At the PBEsol level, Cs3NaSe4 (Immm) shows a V/N of 38.3 Å³ per atom.
According to PBEsol, Ca2NiAu3Ga4 (P-4m2) has a lowest ω_opt(Γ) (< 0 if imaginary) of 35.37 cm-1.
According to HSE06, MgHg2Zn2Se5 (C2221) has a calculated E_gap of 1.17 eV.
According to PET-OMat-S (machine-learned potential), Lu3Fe2Co6Ni (R-3m) has an incompressibility of 121 GPa.
According to r²SCAN+D3(BJ), Nb2SSeTe2 (P3m1) (P3m1 order with 31% unlike pairs) has a cell parameter a of 3.536 angstrom, a c of 13.29 angstrom, a ρ of 6.371 g/cm^3 and a ⟨dNN⟩ of 2.621 angstrom.
According to HSE06+BSE, C7H10O5 (P1) has a binding energy E_bind of the lowest momentum-direct exciton of 3.856 eV, an energy of the first bright exciton of 4.806 eV and an index of refraction n at a wavelength of 589 nm accounting for electron-hole attraction of 1.654.
According to r2SCAN, SrCo2O3 (Cmmm) has a ρ of 5.377 g/cm^3, a ⟨dNN⟩ of 1.985 angstrom, a cell parameter a of 3.852 angstrom, a unit cell dimension b of 11.39 angstrom, a c of 3.568 angstrom and a ⟨dNN⟩ (Co site, 4-fold coordination) of 1.895 angstrom.
According to PET-OMat-S (machine-learned potential), BaSrMg2In6 (C222) (-4.5% biaxial strain in the (001) plane) has a V/N of 28.2 Å³ per atom.
At the PBEsol level, Zn5CdS2Se4 (P1) shows a CBM effective mass of 0.11 m0.
At the r2SCAN level, Ca3Ti2O7 (Cmc21) shows a V/N of 12.0 Å³ per atom.
At the WC level, Pd5PbSb (P4/mmm) (remark: doubtful: it includes the strain energy of another functional's geometry) shows a formation energy of -0.29 eV atom⁻¹.
According to PET-OMat-S (machine-learned potential), NaAgBaCoV2O8 (P3m1) has a C44 of 12.59 GPa, a Poisson's ratio (Voigt–Reuss–Hill average) of 0.397, a speed of sound (longitudinal, polycrystalline) of 4.583 km/s, an aggregate shear-wave velocity VS of 1.896 km/s and an elastic-constant Debye temperature TD of 263.6 K.
According to PBEsol, InN (P42/mnm) has a V/N of 16.2 Å³ per atom. In the lab, InN (P63mc) shows a volume of 15.39 Å³/atom (diffraction).
At the HSE06 level, stannite Cu2HgGeS4 (I-42m) shows a calculated lowest direct bandgap of 1.177 eV. Experimentally, Cu2HgGeS4 (high-temperature orthorhombic, Pmn21) has a band gap of 1.6 eV.
At the PBEsol level, Ba3In2Bi4 (C2/m) (+0.5% uniaxial strain along [001]) shows an average DOS within approximately ±0.2 eV of the Fermi level of 0.259 states/eV per atom, an elastic strain energy of 0.006 meV per atom and a uniaxial tensile stress (negative in compression) of 0.117 GPa.
According to PET-OMat-S+D3(BJ) (machine-learned potential), C5FeO5 (C2/c) (+2% biaxial strain in the (001) plane, other dimensions held) has an elastic strain energy of 0.622 meV per atom and an average in-plane stress (tensile positive) of 0.300 GPa.